{"compound": "Ti2NbHfSi4", "space_group": "Pmmm, #47", "method": "TPSS", "remark": "doubtful: it includes the strain energy of another functional's geometry", "formation energy from the elements [eV atom⁻¹]": -0.51}
{"compound": "FeCoB", "space_group": "Amm2, #38", "system": "+3% uniaxial strain parallel to [100]", "method": "WC", "computed E_gap [eV]": 0.00}
{"compound": "Nd2HgGeO6", "space_group": "P4/mmm, #123", "method": "PBEsol", "formation energy from the elements [eV atom⁻¹]": -1.90}
{"compound": "BaCaTi2O6", "space_group": "I4mm", "method": "MACE-MPA-0+D3(BJ) (machine-learned potential)", "remark": "doubtful: it relaxed to a cell whose proportions differ from the given one's by over 8%; without LO-TO splitting", "highest optical phonon frequency at Γ [cm⁻¹]": 814}
{"compound": "Ga6P5As", "space_group": "Cm, #8", "method": "PBEsol", "remark": "doubtful", "electron effective mass [mₑ]": 0.31}
{"compound": "ordered ZrS0.25Se1.75", "space_group": "C2, #5", "method": "PBE", "remark": "doubtful", "direction-averaged hole mass mh (harmonic mean) [mₑ]": 2.424}
{"compound": "Ni3PtSi4", "space_group": "Pm, #6", "system": "-2.4% uniaxial strain parallel to [001]", "method": "PBEsol", "atomic volume [Å³ per atom]": 12.5}
{"compound": "KF", "space_group": "Fm-3m", "system": "at 2.5 GPa", "method": "PBE", "electron effective mass [mₑ]": 0.54}
{"compound": "Cs2CaSnBr6", "space_group": "P4/mmm, #123", "system": "at a pressure of 2 GPa", "method": "PBE", "computed minimum direct energy gap [eV]": 1.022}
{"compound": "ordered Hf0.5Zr0.5C", "space_group": "R-3m, #166", "method": "PET-OMat-S (machine-learned potential)", "atomic volume [Å³ per atom]": 12.8}
{"compound": "CdP2SnS6", "system": "sheet", "method": "r2SCAN", "E_vac − E_VBM [eV]": 5.73}
{"compound": "GdPtHgMg", "space_group": "F-43m, #216", "system": "at a pressure of 3 GPa", "method": "r2SCAN", "magnetic moment [μB/atom]": 1.82}
{"compound": "KLuAg8Sb4", "space_group": "C2/m, #12", "system": "at a pressure of 6 GPa", "method": "PBE", "cell parameter a [Å]": 15.99, "b [Å]": 4.530, "c [Å]": 8.322, "ρ [g/cc]": 8.912, "average distance from each atom to its closest neighbor [Å]": 2.836, "smallest first-neighbour distance of potassium [Å]": 3.180}
{"compound": "Zr2CN", "space_group": "P4/mmm", "method": "MACE-MPA-0 (machine-learned potential)", "atomic volume [Å³ per atom]": 12.6}
{"compound": "Sr2ZrRuO6", "space_group": "I4/m, #87", "method": "r2SCAN", "DOS spin polarization near EF [%]": -100, "largest single-site spin moment (m_max) [μ_B]": 1.462}
{"compound": "ordered WVS2.5Te1.5", "space_group": "Cm, #8", "system": "+2.4% equibiaxial strain in (100), other strain components zero", "method": "r2SCAN+D3(BJ)", "average distance from each atom to its closest neighbor [Å]": 2.461, "smallest first-neighbour distance of tellurium [Å]": 2.713, "longest Te–X distance (X = first-shell neighbor) [Å]": 2.756}
{"compound": "CsZnAs3O6", "space_group": "R3, #146", "method": "MACE-MPA-0 (machine-learned potential)", "formation energy from the elements [eV atom⁻¹]": -1.45}
{"compound": "T-phase silver niobate", "method": "PBEsol", "computed minimum direct energy gap [eV]": 0.830, "experiment": "AgNbO3 (Pbcm): band gap = 2.8 eV (polycrystal, UV-vis absorption)"}
{"compound": "rhombohedral Bi", "space_group": "R-3m", "method": "PW91", "remark": "doubtful", "density of electronic states g(E) within roughly 0.4 eV on either side of the Fermi level [states/eV per atom]": 0.201}
{"compound": "NdIr3B2", "space_group": "P6/mmm, #191", "system": "-2.4% uniaxial strain parallel to [11-20]", "method": "PBEsol", "remark": "doubtful: the cell may not be fully relaxed", "atomic volume [Å³ per atom]": 13.2}
{"compound": "vacancy-ordered double perovskite Cs2PtCl6", "space_group": "Fm-3m", "method": "r2SCAN", "computed E_gap [eV]": 2.29, "experiment": "optical gap = 2.16 eV (powder)"}
{"compound": "AuAg2I3", "space_group": "Cmcm, #63", "method": "SevenNet-0 (machine-learned potential)", "remark": "doubtful: it relaxed to a cell whose proportions differ from the given one's by over 8%", "atomic volume [Å³ per atom]": 31.3}
{"compound": "InGaAl2O6", "space_group": "R3", "system": "-1.5% uniaxial strain along [11-20]", "method": "optB88-vdW", "computed E_gap [eV]": 2.91}
{"compound": "Ba2HfTe4", "space_group": "I4/mmm, #139", "system": "under biaxial strain of +2.4% in the (001) plane", "method": "PET-OMat-S (machine-learned potential)", "atomic volume [Å³ per atom]": 40.2}